Simulation summary

A15 V3Si (space group Pm-3n) by DFT-LDA → V/N 12.2 Å3/atom [observed: volume = 13.24 Å³/atom (diffraction)]
Ba3Sn2TiO9 (space group P4/mmm) by MACE-MPA-0 (machine-learned potential) → V/N 14.1 Å3/atom
Zn2SnGeO6 (space group R3) by GGA-PBE → V/N 11.1 Å3/atom
Au4InBi (space group R3), under uniaxial strain of -3% in the [0001] direction by PET-MAD-S 1.6 (machine-learned potential) → V/N 20.9 Å3/atom
chalcopyrite MgSiAs2 by DFT-LDA → V/N 22.8 Å3/atom
BaCdF2Cl2 (space group R-3m) by GGA-PBEsol → V/N 23.8 Å3/atom
Zn2Bi (space group P6/mmm) by GGA-PBE → V/N 22.0 Å3/atom
beta-Li3PO4 (space group Pmn21), +1.5% biaxial strain in the (100) plane by GGA-PBE → V/N 10.1 Å3/atom [observed: unstrained Li3PO4 (Pmn21): volume = 9.72 Å³/atom (diffraction)]
Bi2O2Se (space group I4/mmm), under uniaxial strain of -3% in the [001] direction by PBE+D3(BJ) → V/N 18.6 Å3/atom [observed: unstrained Bi2O2Se (I4/mmm): volume = 18.49 Å³/atom (diffraction)]
In3Ga2P3As2 (space group Imm2) by GGA-PBE → V/N 25.3 Å3/atom
ordered In0.4Ga0.6Sb (space group R3m) by MACE-MPA-0 (machine-learned potential) → V/N 32.3 Å3/atom
21R-SiC (space group R3m), -1% biaxial strain in the (0001) plane by GGA-PBEsol → V/N 10.2 Å3/atom [observed: unstrained SiC (P3m1): volume = 10.34 Å³/atom (diffraction)]
NaLiAl2S4 (space group C2221) by GGA-PBEsol → V/N 21.7 Å3/atom
Fe2Co2Pd3Ni (space group P2/m) by PW91 → V/N 13.1 Å3/atom
CoRh4Al5 (space group P4/m), 5 GPa by MACE-MPA-0 (machine-learned potential) → V/N 12.9 Å3/atom
BaSrZr2S6 (space group P-6m2), 0.5 GPa by PET-OMat-S (machine-learned potential) → V/N 25.0 Å3/atom
HfMoS3Te (space group P3m1) by rev-vdW-DF2 → V/N 21.4 Å3/atom
AgZn2GaO4 (space group P2/m), +1.2% uniaxial strain along [001] by PET-OMat-S (machine-learned potential) → V/N 11.8 Å3/atom
rutile TiO2 (space group P42/mnm), +3% biaxial strain in the (100) plane by optB86b-vdW → V/N 10.7 Å3/atom [observed: unstrained TiO2 (P42/mnm): volume = 10.39 Å³/atom (diffraction)]
L12 Fe3Ga, under biaxial strain of +1.5% in the (001) plane by r²SCAN → V/N 12.1 Å3/atom [observed: unstrained Fe3Ga (Pm-3m): volume = 12.45 Å³/atom (diffraction)]
ZrNbMn (space group Imma), under uniaxial strain of -1.6% in the [001] direction by GGA-PBE → V/N 17.2 Å3/atom
AlCu (space group P-6m2), +2.4% biaxial strain in the (0001) plane by SevenNet-l3i5 (machine-learned potential) → V/N 13.8 Å3/atom [observed: unstrained AlCu (C2/m): volume = 14.03 Å³/atom (diffraction)]
ordered PbS0.5Se0.5 (space group P3m1) by PET-OMat-S (machine-learned potential) → V/N 35.2 Å3/atom
anatase-type SnO2 by SCAN → V/N 13.6 Å3/atom [observed: SnO2 (P42/mnm): volume = 11.92 Å³/atom (diffraction)]
FeNi2O4 (space group Fd-3m), +0.5% biaxial strain in the (001) plane by GGA-PBEsol (remark: doubtful) → V/N 9.1 Å3/atom
ordered Hf0.5Zr0.5N (space group P-6m2), under uniaxial strain of -1.5% in the [1-100] direction by GGA-PBEsol → V/N 11.5 Å3/atom
NbWSi4 (space group Cmmm) by GGA-PBEsol → V/N 13.9 Å3/atom
Mg2ZnSe2S (space group Cmc21) by GGA-PBEsol → V/N 23.6 Å3/atom
LaLuZr2O7 (space group Imma) by r²SCAN → V/N 13.6 Å3/atom
MgBeO2 (space group P3m1) by DFT-LDA → V/N 9.2 Å3/atom
Si5GeN8 (space group Cc), +2% biaxial strain in the (001) plane by GGA-PBEsol → V/N 11.1 Å3/atom
AgB (space group P63/mmc) by GGA-PBEsol → V/N 12.4 Å3/atom